Computed values

When Sc2O3 (Ia-3) is measured, the volume is 11.80 Å³/atom (diffraction). With PBEsol, we obtain for Sc₂O₃ (R3̄c, rhombohedral) an atomic volume of 11.5 Å³/atom.
Calculations on Y₂TaNbO₈ (P1, triclinic) with MACE-MPA-0 (machine-learned potential) yield an atomic volume of 12.4 Å³/atom.
Experimentally, Na2SeO4 (Fddd) has a volume of 13.94 Å³/atom (diffraction). Calculations on Na2SeO4 (Fddd) with r2SCAN yield an atomic volume of 13.8 Å³/atom.
In experiments on LiNbO3 (R3c), the volume is 10.55 Å³/atom (diffraction). With PBEsol, we obtain for ferroelectric LiNbO₃ (R3c, rhombohedral) an atomic volume of 10.5 Å³/atom.
With PET-OMAD-S (machine-learned potential), we obtain for ZrMoN₂ (P6̄m2, hexagonal) an atomic volume of 10.7 Å³/atom.
Calculations on CdHgSTe (P3m1, trigonal) with r2SCAN yield an atomic volume of 30.4 Å³/atom.
With MACE-MPA-0 (machine-learned potential), we obtain for TiRuO₃ (R3c, rhombohedral) an atomic volume of 10.4 Å³/atom.
Calculations on Al3N2P (Imm2) with PBE yield an atomic volume of 13.3 Å³/atom.
Measurements on Ge (Fd-3m) find a volume of 22.63 Å³/atom (298 K, diffraction). Calculations on hexagonal-diamond Ge with PBEsol yield an atomic volume of 23.0 Å³/atom.
Calculations on MgLi₂In (I4/mmm, tetragonal) with SevenNet-l3i5 (machine-learned potential) yield an atomic volume of 18.9 Å³/atom.
With PBEsol, we obtain for Ge2Bi2Te5 (Cm) (remark: doubtful: the k-mesh, or the interpolation on it, may be too coarse) an atomic volume of 31.6 Å³/atom.
With CHGNet 0.3.0 (machine-learned potential), we obtain for ordered Mg₀.₂₅Cd₀.₇₅O (Pm3̄m, cubic) an atomic volume of 12.9 Å³/atom.